Calculated properties

[evGW0] tetragonal rutile SnO2, on the r2SCAN structure: calculated direct band gap = 3.53 eV [observed: band gap 3.6 eV (300 K, optical)]
[revPBE+D3] beta-NaBH4 (P42/nmc, No. 137): calculated direct band gap = 6.53 eV
[BLYP] KTP-type KTiO5As: calculated direct band gap = 3.12 eV [observed: optical gap 3.22 eV (along b, polarized transmission)]
[r2SCANh] potassium copper gallium selenide (K2CuGa3Se6) (C2/c, No. 15), on the r2SCAN+rVV10 structure: calculated direct band gap = 2.34 eV
[LAK] cesium silver vanadium sulfide (Cs2AgVS4) (Fddd, No. 70), on the r2SCAN+rVV10 structure: calculated direct band gap = 1.90 eV
[r2SCANh] barium indium selenide (Ba2In2Se5) (Pbca, No. 61): calculated direct band gap = 2.50 eV
[r2SCAN0] full-Heusler VRu2Si: calculated direct band gap = 1.86 eV
[r2SCAN0] skutterudite IrAs3: calculated direct band gap = 1.63 eV
[G0W0 from HSE06] rhombohedral perovskite CsGeCl3, on the r2SCAN+rVV10 structure: calculated direct band gap = 3.53 eV
[vdW-DF-cx] spinel CdCr2Se4 (Fd-3m): calculated direct band gap = 0.35 eV [observed: band gap 1.3 eV (300 K)]
[HSEsol] tetragonal LaOCl: calculated direct band gap = 5.56 eV
[mTASK] gamma-CsPbI3 (Pnma), on the r2SCAN+rVV10 structure: calculated direct band gap = 3.02 eV
[r2SCAN0] tetragonal Pb2CsBr5: calculated direct band gap = 5.16 eV
[B3LYP] Ca4LaO10B3 (Cm, No. 8): calculated direct band gap = 6.27 eV
[an optimally tuned hybrid with spin-orbit coupling] Li2In2GeSe6 (Cc), on the r2SCAN+rVV10 structure: calculated direct band gap = 2.62 eV [observed: band gap 2.3 eV]
[HSEsol] MnPS3 (C2/m): calculated direct band gap = 3.00 eV [observed: optical gap 2.94 eV (with localised transitions between d levels at lower energies, at 5 K)]